First-principles data

At the PET-OMat-S (machine-learned potential) level, MnPd$_5$ (P$\bar{6}$2m, hexagonal) (remark: not the ground state; without LO-TO splitting) shows a top optical phonon of 209 cm⁻¹. At the r2SCAN level, AuBiTe2 (R-3m) (on the lattice of InBiTe2) (remark: without LO-TO splitting) shows a top optical phonon of 87 cm⁻¹. At the PBEsol level, MgS (P4$_2$/mnm, tetragonal) ((110) plane strained biaxially by +2%) (remark: without LO-TO splitting) shows a top optical phonon of 355 cm⁻¹. In experiments on unstrained MgS (Fm-3m), the highest zone-centre phonon is 240 cm⁻¹ (infrared spectroscopy). According to PBEsol, Cd$_4$BeTe$_5$ (Imm2, orthorhombic) (remark: without LO-TO splitting) has a top optical phonon of 440 cm⁻¹. According to PET-OMat-S (machine-learned potential), B$_4$P$_3$Sb (P3m1, trigonal) (uniaxial strain ε = -0.5% along [1$\bar{1}$00]) (remark: without LO-TO splitting) has a top optical phonon of 756 cm⁻¹. According to PET-OMat-S+D3(BJ) (machine-learned potential), B$_2$BrI$_5$ (Pm, monoclinic) (at p = 8 GPa) (remark: without LO-TO splitting) has a top optical phonon of 769 cm⁻¹. According to r2SCAN+D3(BJ)-ATM, SiO$_2$ (P2$_1$/c, monoclinic) ((001) plane strained biaxially by -2.4%) (remark: without LO-TO splitting) has a top optical phonon of 1210 cm⁻¹. Experiment gives unstrained SiO2 (rutile (stishovite), P42/mnm) a highest zone-centre phonon of 967 cm⁻¹ (Raman scattering). According to LDA, 2H-BaNiO3 (P63/mmc) (remark: without LO-TO splitting) has a top optical phonon of 675 cm⁻¹. According to PET-OMat-S (machine-learned potential), Cu$_2$SnS$_2$Se (Cmc2$_1$, orthorhombic) (remark: without LO-TO splitting) has a top optical phonon of 321 cm⁻¹. At the PBEsol level, Cd$_3$HgTl$_4$Cl$_4$ (I$\bar{4}$2m, tetragonal) ((001) in-plane biaxial strain of +2.4%, no out-of-plane cell relaxation) (remark: without LO-TO splitting) shows a top optical phonon of 107 cm⁻¹. At the PET-OMAD-S (machine-learned potential) level, GaAl$_2$N$_3$ (Cmc2$_1$, orthorhombic) (remark: without LO-TO splitting) shows a top optical phonon of 710 cm⁻¹. At the WC level, In$_3$AuSb$_4$ (I$\bar{4}$2m, tetragonal) (remark: without LO-TO splitting) shows a top optical phonon of 175 cm⁻¹. At the PBEsol level, In$_2$HfO$_5$ (Cmcm, orthorhombic) (remark: without LO-TO splitting) shows a top optical phonon of 741 cm⁻¹. At the rVV10 level, Ga$_2$Br$_4$ICl (Cm, monoclinic) (remark: without LO-TO splitting) shows a top optical phonon of 235 cm⁻¹. At the HSE06+D3(BJ) level, Ca3Sb2S4Te2 (R-3m) (+1.5% biaxial strain in the (0001) plane, other dimensions held) (remark: without LO-TO splitting) shows a top optical phonon of 321 cm⁻¹. According to PBEsol, OsRuFe2P8 (C2/m) (+1% uniaxial strain along [001]) (remark: without LO-TO splitting) has a top optical phonon of 503 cm⁻¹.